Computed values

[PET-OMAD-S (machine-learned potential)] InGaAl2Sb4 in Cm: mean atomic volume = 30 Å³/atom
[optB88-vdW] InSbTeSSe in Pm: mean atomic volume = 32 Å³/atom
[r2SCAN] BaPdInGa in R3m: mean atomic volume = 27 Å³/atom
[SCAN+rVV10] InAl3P4 in P-4m2, at 1 GPa: mean atomic volume = 21 Å³/atom
[r2SCAN] La2PtNiZn4 in Amm2: mean atomic volume = 19 Å³/atom
[r2SCAN] Cs2KRhF6 in Fm-3m: mean atomic volume = 19 Å³/atom
[PET-OMAD-S (machine-learned potential)] Sr4SnAs in Cmcm: mean atomic volume = 34 Å³/atom
[r2SCAN] ZrTi2Ag3Zn3In3 in Cmm2: mean atomic volume = 18 Å³/atom
[r2SCAN+D4] SiSe2 (silicon diselenide) in P-3m1: mean atomic volume = 22 Å³/atom; vs expt.: SiSe2 (Ibam): volume 28.25 Å³/atom (diffraction)
[HSE06] Nb2Ni in I4/mcm, (100) biaxial strain, ε = +0.8%: mean atomic volume = 16 Å³/atom
[SCAN] MgVSi in P4/nmm, at p = 4 GPa: mean atomic volume = 15 Å³/atom
[AM05] InGa2Al3Sb6 in P3m1: mean atomic volume = 30 Å³/atom
[LDA] Mg2CuGaSe4 in I-42m: mean atomic volume = 23 Å³/atom
[HSE06] NbV2In3 in C2/m: mean atomic volume = 18 Å³/atom
[rVV10] N4I3BrCl4 in P-1: mean atomic volume = 30 Å³/atom
[r2SCAN] AgCo4Sn in F-43m (remark: doubtful): mean atomic volume = 14 Å³/atom
[r2SCAN] Pb4HgS5 in R-3m: mean atomic volume = 25 Å³/atom
[HSE06] hexagonal tantalum diboride: mean atomic volume = 9 Å³/atom; vs expt.: volume 8.93 Å³/atom (diffraction)
[PBEsol] SrTe (strontium telluride) in P63/mmc: mean atomic volume = 37 Å³/atom
[MS0] PdAu2Zn2 in R-3m, at p = 6 GPa: mean atomic volume = 14 Å³/atom
[r2SCAN] TiMoCN in P31m: mean atomic volume = 11 Å³/atom
[r2SCAN] Mg2SnGeO6 in R3: mean atomic volume = 10 Å³/atom
[HSE06] K2LiAgThO4 in Cm: mean atomic volume = 17 Å³/atom
[HSE06] ScTiGe in P4/nmm: mean atomic volume = 18 Å³/atom
[optB88-vdW] SrAs2Se4 in P1: mean atomic volume = 30 Å³/atom
[r2SCAN+D3(BJ)] TaTi2 in Cmmm: mean atomic volume = 17 Å³/atom
[vdW-DF2] CaMg2WO6 in R3: mean atomic volume = 12 Å³/atom
[rigid-ion Morse (force field)] zincblende magnesium oxide: mean atomic volume = 12 Å³/atom; vs expt.: MgO (Fm-3m): volume 9.34 Å³/atom (296 K, diffraction)
[PBEsol] CaScLi2Ga2 in P-3m1, (0001) biaxial strain, ε = +1.5%: mean atomic volume = 21 Å³/atom
[SevenNet-0 (machine-learned potential)] MnPt3Ga2 in P-3m1 (remark: not the ground state): mean atomic volume = 15 Å³/atom
[HSE06] BaCaBiPO6 in R3: mean atomic volume = 13 Å³/atom
[LDA] LuScAs2O8 in I-4m2: mean atomic volume = 12 Å³/atom